ilmenite CdO3Ti (-2% (0001) biaxial strain) was studied in MACE-MPA-0 (machine-learned potential), where its volume equals 12.0 Å³ per atom. Experimentally, unstrained CdO3Ti (R-3) has a volume of 11.85 Å³/atom (diffraction).
LiLaTi2O6 in I-42m (at 3 GPa) was studied in r²SCAN, where its calculated band gap equals 2.59 eV.
hexagonal Co5Cu in P-62m, no. 189 ([1-100] axis strained by +3.6%, remaining dimensions unchanged) was studied in vdW-DF2, where its density of states within about 0.2 eV of the Fermi level equals 0.757 states/eV per atom, its spin polarisation near the Fermi level equals -62.01 % and its largest spin moment on one atom equals 1.618 μB.
rhombohedral Cl2KNa in R-3m, no. 166 was studied in PBE+D3(BJ), where its energy of formation equals -2.06 eV per atom.
Within PBEsol, tetragonal Cd4HgSe5 in I-4m2, no. 119 (+1% (100) biaxial strain) is found to have a volume of 28.7 Å³ per atom.
orthorhombic K3NiSi4 in Pmmn, no. 59 was studied in PBE, where its energy of formation equals -0.06 eV per atom.
rock-salt SnP in Fm-3m (-1.5% uniaxial strain along [001]) was studied in MACE-MPA-0 (machine-learned potential), where its volume equals 21.1 Å³ per atom.
Within PBE, rhombohedral FePd in R-3m, no. 166 is found to have a net moment of 1.58 μB per atom. In the lab, FePd (alloy, Fm-3m) shows a saturation moment per atom of 1.685 μB (magnetic induction).